DFT results

As measured, InSe2Tl (I4/mcm) has a volume of 27.90 Å³/atom (diffraction). Calculations on tetragonal InSe$_2$Tl (I4/mcm, No. 140) with PBE yield a mean atomic volume of 29.8 Å3/atom.
Calculations on Li4CaAs2 (R-3m) with r2SCAN+rVV10 yield a density ρ of 2.91 g/cc and an atomization energy per atom of 3.11 eV atom⁻¹.
Calculations on rhombohedral Ca$_2$Mn$_3$O$_{12}$Sb$_2$ (R-3, No. 148) with r2SCAN yield a calculated bandgap energy of 1.04 eV.
With PBE, we obtain for EuCN2 (R-3m) a net spin moment of 1.75 Bohr magnetons per atom.